Simulation summary

Formula & Symmetry & Functional & Atomic volume [Å^3/atom] & observed \\
\hline
SnSe (tin monoselenide) & P4/nmm & DFT-PBE & 29.6 & SnSe (Fm-3m): volume 27.27 Å³/atom (diffraction) \\
Ca$_{4}$YO(BO$_{3}$)$_{3}$ (yttrium calcium oxoborate) & Cm & DFT-r2SCAN & 12.4 & - \\
kyawthuite (BiSbO4) & C2/c & r²SCAN+rVV10 & 12.9 & volume 12.86 Å³/atom (293 K, diffraction) \\
Fe$_{5}$Ir$_{3}$ & Im-3m & DFT-r2SCAN & 13.2 & - \\
Hf$_{9}$Re$_{4}$Si & P6$_{3}$/mmc & DFT-r2SCAN & 19.5 & - \\
CaHAsO4·2H2O & Cc & r²SCAN+rVV10 & 9.7 & volume 10.11 Å³/atom (diffraction) \\
LiCa$_{2}$Pd & Fm-3m & DFT-PBE & 24.5 & - \\
K$_{2}$Fe$_{3}$F$_{8}$ & R-3 & r²SCAN+U+rVV10 & 15.8 & - \\
CsNO$_{2}$ (cesium nitrite) & P3$_{1}$21 & r²SCAN+rVV10 & 19.2 & - \\
Ba$_{2}$AsO & C2/m & DFT-r2SCAN & 33.9 & - \\
Li$_{2}$FeCl$_{4}$ (lithium iron(II) chloride) & Imma & r²SCAN+U & 20.0 & - \\
NaTl$_{2}$ & I4/mmm & DFT-r2SCAN & 28.0 & - \\
SbB3O6 & C2 & DFT-PBE & 41.2 & - \\
Ta$_{4}$VC$_{5}$ & I4/m & r²SCAN+rVV10 & 10.8 & - \\
CoMn$_{5}$N$_{4}$ & P4/mmm & DFT-r2SCAN & 10.3 & - \\
LiBaCl$_{3}$ & R-3c & PBE0 & 24.0 & - \\
NaTl$_{2}$Bi & F-43m & DFT-r2SCAN & 30.4 & - \\
TaRhSn & P-62m & r²SCAN+rVV10 & 17.1 & - \\
trigonal Cl2 Ir1 Th2 & P-3m1 & r²SCAN+rVV10 & 28.1 & - \\
Ba$_{4}$TiSi$_{3}$O$_{12}$ & P1 & DFT-HSE06 & 16.6 & - \\
NaBeP & F-43m & LAK & 14.8 & - \\
GdPdAl$_{2}$ & Cmcm & DFT-r2SCAN & 19.2 & - \\
Mn2NiPtSb2 & I-42d & DFT-r2SCAN & 18.5 & - \\
Cd$_{2}$PtO$_{4}$ & Pbam & DFT-HSE06 & 12.2 & - \\
La$_{4}$PbBi & I4mm & DFT-r2SCAN & 34.9 & - \\
TiCuGe & Pnma & DFT-PBE & 14.7 & - \\
BaLaCuS3 & Cmcm & r²SCAN+rVV10 & 24.8 & - \\
Sr$_{2}$CoO$_{2}$Cl$_{2}$ & I4/mmm & r²SCAN+rVV10 & 17.4 & - \\
LaCrOS & P4/nmm & DFT-r2SCAN & 17.8 & - \\
Pb$_{2}$HgCrO$_{6}$ & P-1 & DFT-r2SCAN & 16.8 & volume 16.56 Å³/atom (293 K, diffraction) \\
BaFeO$_{3}$ & R3m & DFT-r2SCAN & 12.9 & - \\
YAgSe$_{2}$ & P2$_{1}$2$_{1}$2$_{1}$ & r²SCAN+rVV10 & 24.5 & - \\